Computed values

crystal & space group & case & method & remark & formation energy from the elements [eV atom⁻¹] & measured \\
\hline
TiW$_{2}$CN$_{2}$ & P$\bar{6}$m2 & - & DFT-PBEsol & - & -0.90 & - \\
TaWCo$_{6}$ & P$\bar{6}$m2 & - & PET-OMat-S (machine-learned potential) & - & -0.18 & - \\
InAl2P2N & P3m1 & - & PET-OMAD-S (machine-learned potential) & - & -0.43 & - \\
ScGa2AlN4 & P-4m2 & - & PET-OMat-S (machine-learned potential) & - & -0.99 & - \\
Al$_{4}$AsBi$_{3}$ & P$\bar{4}$m2 & - & DFT-PBEsol & - & 0.01 & - \\
SrCa$_{3}$Zn$_{2}$N$_{4}$ & Amm2 & - & DFT (LDA) & - & -0.91 & - \\
ZrNb$_{3}$C$_{4}$ & Pmmm & - & WC & doubtful: it includes the strain energy of another functional's geometry & -0.73 & - \\
AuGaO$_{2}$ & R$\bar{3}$m & - & DFT (LDA) & doubtful: it includes the strain energy of another functional's geometry & -1.44 & - \\
RuRhAl$_{2}$ & P4/mmm & 2 + 2 superlattice & DFT-PBE & - & -0.89 & - \\
sudburyite (PdSb) & - & - & PET-OMat-S (machine-learned potential) & - & -0.42 & - \\
ZrTa3C4 & Pm-3m & - & DFT-r2SCAN & doubtful: it includes the strain energy of another functional's geometry & -0.82 & - \\
ZrWC$_{2}$ & P$\bar{6}$m2 & - & r2SCAN+rVV10 & - & -0.50 & - \\
rocksalt AgCl & Fm$\bar{3}$m & - & DFT-PBE & - & -0.45 & formation enthalpy = -127 kJ/mol (298 K) \\
Al$_{3}$P$_{2}$N & Cmc2$_{1}$ & - & DFT-PBEsol & - & -0.79 & - \\
Ga$_{2}$AlPSb$_{2}$ & I$\bar{4}$m2 & - & rSCAN & doubtful: it includes the strain energy of another functional's geometry & -0.27 & - \\
ScAuC & P63mc & - & revPBE & - & 0.08 & - \\
TiVC$_{2}$ & R$\bar{3}$m & - & PET-OMat-S (machine-learned potential) & - & -0.69 & - \\
zincblende CdTe & F$\bar{4}$3m & - & DFT-PBEsol & - & -0.37 & formation enthalpy = -100 kJ/mol (metal solution calorimetry) \\
rocksalt CdSe & - & - & DFT-r2SCAN & - & -0.65 & CdSe (α, P63mc): formation enthalpy = -142.3 kJ/mol (298.15 K, third law evaluation, transpiration vapour pressure) \\
TiMoN & I4$_{1}$md & - & PET-OMat-S (machine-learned potential) & - & -0.86 & - \\
ScYGaN$_{3}$ & P3m1 & - & DFT (LDA) & doubtful: it includes the strain energy of another functional's geometry & -1.56 & - \\
HfNb$_{2}$CN$_{2}$ & P$\bar{3}$m1 & - & PW91 & - & -1.17 & - \\
tetragonal TlInSe$_{2}$ & - & - & PET-MAD-S 1.6 (machine-learned potential) & - & -0.68 & - \\
MgSiS$_{3}$ & R$\bar{3}$ & - & DFT (LDA) & - & -1.01 & - \\
HfAu2Al & Fm-3m & - & DFT-PBEsol & - & -0.55 & - \\
B2 YAu & Pm$\bar{3}$m & - & PET-OMAD-S (machine-learned potential) & - & -0.86 & - \\
InGa3Sb4 & P-43m & - & DFT (LDA) & - & -0.12 & - \\
half-Heusler LiZnAs & F$\bar{4}$3m & - & DFT-PBEsol & - & -0.49 & - \\
WGeTa & I4mm & - & DFT-r2SCAN & - & 0.07 & - \\
Zr3TiN4 & Pm-3m & - & DFT (LDA) & doubtful: it includes the strain energy of another functional's geometry & -2.13 & - \\
AgNiSn$_{2}$ & P$\bar{3}$m1 & - & MACE-MPA-0 (machine-learned potential) & - & -0.11 & - \\
Sc4CuAu3 & Im-3m & - & AM05 & - & -0.66 & - \\